[HSE06] orthorhombic lanthanum tungsten nitride [#33]: calculated energy gap = 1.5 eV; vs lab value: LaWN3 (R3c): band gap = 1.2 eV (powder)